{"compound": "Al2CuPS2", "space_group": "I-4m2", "method": "r²SCAN", "min. optical phonon freq. at Γ (imag. as negative) [1/cm]": 88.77, "mean phonon thermal conductivity κ_ph at a temperature of 300 K [W m⁻¹ K⁻¹]": 10.77, "lattice thermal conductivity κ_⊥ (normal to c) at 300 K [W m⁻¹ K⁻¹]": 12.81, "direction-averaged lattice contribution to the thermal conductivity at 300 K with every element isotopically pure [W m⁻¹ K⁻¹]": 10.82}
{"compound": "YScN2", "space_group": "Cmmm", "method": "GGA-PBEsol", "remark": "doubtful", "min. optical phonon freq. at Γ (imag. as negative) [1/cm]": -61.22}
{"compound": "B31 nickel monosilicide", "system": "under uniaxial strain of -3% in the [001] direction", "expt.": "unstrained NiSi (Pnma): volume 12.10 Å³/atom (diffraction)", "method": "GGA-PBEsol", "volume [Å3/atom]": 11.7}
{"compound": "SnCdAgCuSTe3", "space_group": "P1", "method": "HSE", "conduction-band effective mass [mₑ]": 0.09}
{"compound": "PdNiCo4Y6", "space_group": "I4/mmm", "system": "under uniaxial strain of +2.4% in the [100] direction, other dimensions fixed", "method": "HSE", "calculated E_g [eV]": 0.00}
{"compound": "Hf2TiS3Se3", "space_group": "P3m1", "method": "HSE06+D3(BJ)", "remark": "doubtful: it includes the strain energy of another functional's geometry", "formation energy from the elements [eV/atom]": -1.58}
{"compound": "Lu2SbTe", "space_group": "P4/mmm", "method": "DFT-LDA", "volume [Å3/atom]": 25.7}
{"compound": "Al3In2PAs4", "space_group": "I-4m2", "method": "PET-MAD-S 1.6 (machine-learned potential)", "formation energy from the elements [eV/atom]": -0.52}
{"compound": "Ba2WO5", "space_group": "Pnma", "system": "+3.6% uniaxial strain along [100], other dimensions held", "method": "r²SCAN", "average nearest-neighbor distance ⟨d_NN⟩ [angstrom]": 2.098, "shortest bond length from W to its first coordination sphere [angstrom]": 1.831, "maximum distance from W to its first-shell neighbors [angstrom]": 2.112}
{"compound": "SnAlAgTe2S2", "space_group": "C2", "method": "r²SCAN", "crystallographic density D_x [g cm⁻³]": 4.684, "average nearest-neighbor distance ⟨d_NN⟩ [angstrom]": 2.443, "a-axis length [angstrom]": 8.437, "unit cell dimension b [angstrom]": 10.84, "c-axis length [angstrom]": 5.940, "conventional unit cell angle β [deg]": 131.6}
{"compound": "Ti3TeO5", "space_group": "P31m", "method": "LDA+U", "volume [Å3/atom]": 16.1}
{"compound": "Pb4STe3", "space_group": "C2/m", "system": "under uniaxial strain of +1.5% in the [010] direction", "method": "r²SCAN", "remark": "doubtful", "average electronic part of the relative permittivity": 20.21, "direction-averaged n(0)": 4.495}
{"compound": "MgCaS2", "space_group": "P4/mmm", "method": "DSH", "calculated lowest direct band-gap energy E_dir [eV]": 3.830}
{"compound": "SnSrS2", "space_group": "Pm", "system": "constrained to the SrGeS2 lattice", "method": "HSE", "calculated E_g [eV]": 1.02}
{"compound": "MgAl3", "space_group": "Pm-3m", "system": "on the lattice of MgGa3", "method": "HISS+SOC", "calculated E_g [eV]": 0.00}
{"compound": "cristobalite-type boron phosphate", "system": "at 4 GPa", "method": "r²SCAN", "elastic stiffness constant C33 [GPa]": 200.8, "elastic stiffness constant C44 [GPa]": 81.01, "Hill-averaged Poisson ratio": 0.161, "longitudinal sound speed in the polycrystalline material [km s⁻¹]": 7.599, "aggregate shear-wave velocity V_S [km s⁻¹]": 4.830, "elastic Debye temperature θ_D [K]": 736.4}